[DFT (PBEsol)] tetragonal VIr₄Pd₃ [I4/mmm] (remark: without LO-TO splitting): highest zone-center phonon = 251 cm-1
[DFT (PBEsol)] monoclinic Ga₂S₃ (gallium sesquisulfide) [Cm], +0.8% uniaxial strain along [001]: volume = 23.8 Å³/atom [measured: unstrained Ga2S3 (Cc): volume = 21.34 Å³/atom (294 K, diffraction)]
[DFT (r2SCAN)] trigonal Sn₄Si₇C [P3m1]: density of states within about 0.4 eV of the Fermi level = 0.119 states/eV per atom
[DFT (PBEsol)] hexagonal TiCr₂AlC₂ (chromium titanium aluminium carbide) [P6₃/mmc], -1% uniaxial strain along [0001]: magnetic moment = 0.25 μB/atom
[DFT (PBEsol)] zinc blende beryllium telluride, -0.8% biaxial strain in the (111) plane: volume = 21.7 Å³/atom
[SevenNet-0 (machine-learned potential)] orthorhombic PdCuAuIn [Pmmm]: volume = 16.6 Å³/atom
[HSE06+D3(BJ)] monoclinic HfZr₃S₃Se₅ [Cm], at 8 GPa: computed smallest direct gap = 0.566 eV
[DFT (PBEsol)] GeBiSbTe₄, freestanding sheet (remark: doubtful): ionization potential = 5.12 eV
[DFT (PBEsol)] orthorhombic Ca₂ZnO₃ [Immm]: formation energy = -2.44 eV/atom
[vdW-DF2] tetragonal MgCd₂Zn₂O₅ [I-4m2]: electron effective mass = 0.15 m_e
[DFT (r2SCAN)] orthorhombic Ca₂In [Cmcm], at 3 GPa (remark: doubtful: the cells may differ in a second way, such as a distortion that only some of them made, so their differences needn't come from the stated change): change in volume = -11.41 %
[hybrid DFT (HSE06)] Cu2AuInTiSe4 [P-42m]: volume = 25.6 Å³/atom
[rev-vdW-DF2] tetragonal Ca₃Fe₂O₅Br₂ [I4/mmm], -1.5% biaxial strain in the (001) plane: density of states within about 0.4 eV of the Fermi level = 0.417 states/eV per atom, spin polarisation near the Fermi level = -34.98 %, largest spin moment on one atom = 2.858 μB, energy relative to the unstrained cell = 4.301 meV/atom, mean in-plane stress, positive in tension = -2.852 GPa
[hybrid DFT (HSE06)] monoclinic Ga₂F₃ [C2/m], at 8 GPa: computed band gap = 2.85 eV
[TASK] triclinic GaSe₂ [P1], +2.4% uniaxial strain along [100]: electron effective mass = 0.30 m_e
[hybrid DFT (HSE06)] trigonal Nb₂C (niobium subcarbide) [P-3m1], +1.2% shear strain between [1-100] and [11-20]: density of states within about 0.2 eV of the Fermi level = 0.232 states/eV per atom, mean Fermi velocity = 3.784 10⁵ m/s, energy relative to the unstrained cell = 0.722 meV/atom, shear stress = 1.556 GPa